First-principles data

PET-MAD-S 1.6 (machine-learned potential) predicts that YAg2InH8 (I-4) has a ΔH$_f$ of 0.1 eV/atom. GGA-PBE gives Fe$_2$Mn (P$\bar{3}$m1, No. 164) an average volume per atom of 11 Å3/atom. r²SCAN predicts that Si$_5$Sn (P3m1, No. 156) has a θ$_D$ from the mean sound velocity of 493.1 K. GGA-PBE gives Ga$_6$GdNa (P4/mmm, No. 123) (-4.5% biaxial strain in the (110) plane, other dimensions held) a mean nearest-neighbor separation of 2.887 Å, a smallest first-neighbour distance of gallium of 2.882 Å and a longest Ga–neighbour distance in the first coordination sphere of 3.038 Å. r²SCAN+rVV10 predicts that h-BN (P63/mmc) (-0.75% biaxial strain in the (0001) plane) has an average volume per atom of 9 Å3/atom. Experiment gives unstrained BN (P63/mmc) a volume of 9.04 Å³/atom (diffraction). GGA-PBE predicts that titanium monosilicide (Cmmm, No. 65) (-1.6% uniaxial strain along [001]) has a lowest ω$_{opt}$(Γ) (< 0 if imaginary) of 127.0 cm⁻¹. GGA-PBE predicts that wurtzite zinc telluride (P6$_3$mc, No. 186) (-3% uniaxial strain along [0001]) has a lowest ω$_{opt}$(Γ) (< 0 if imaginary) of 38.02 cm⁻¹. MEAM (force field) predicts that FePt$_3$ (P4/mmm, No. 123) (+1.6% uniaxial strain along [100], other dimensions held) has an E(ε) − E(0) of 3.583 meV atom⁻¹ and a uniaxial stress σ (positive in tension) of 4.976 GPa. MACE-MPA-0 (machine-learned potential) gives LiNaO$_6$Ta$_2$ (Cmmm, No. 65) (remark: without LO-TO splitting) a highest Γ-point phonon frequency of 896 cm⁻¹. PBEsol+D3(BJ) predicts that BaBiFS$_2$ (P4/nmm, No. 129) has a hole conductivity effective mass (directional harmonic mean) of 0.703 mₑ. GGA-PBE gives YAgO2 (P63/mmc) (remark: doubtful) a birefringence (n$_e$ − n$_o$) of -0.050. r²SCAN predicts that BiHf$_2$KO$_6$ (Fm$\bar{3}$m, No. 225) (remark: doubtful: it includes the strain energy of another functional's geometry) has a ΔH$_f$ of -2.8 eV/atom. LDA (VWN) gives GaSeTeTl (R3m, No. 160) a calculated band gap of 0.0 eV. GGA-PBEsol gives Ba$_2$CuTe$_3$ (P$\bar{6}$, No. 174) a cell length a of 7.886 Å, a unit cell dimension c of 5.223 Å, a mass density of 4.256 g/cm^3, a mean nearest-neighbor separation of 2.781 Å, a smallest first-neighbour distance of copper of 2.483 Å and a longest Cu–neighbour distance in the first coordination sphere of 2.483 Å. DFT-LDA gives FePdCo2 (P4/mmm) a magnetic moment per atom of 1.6 μB/atom. GGA-PBEsol predicts that CuHg$_3$ (I4/mmm, No. 139) has a ΔH$_f$ of 0.2 eV/atom.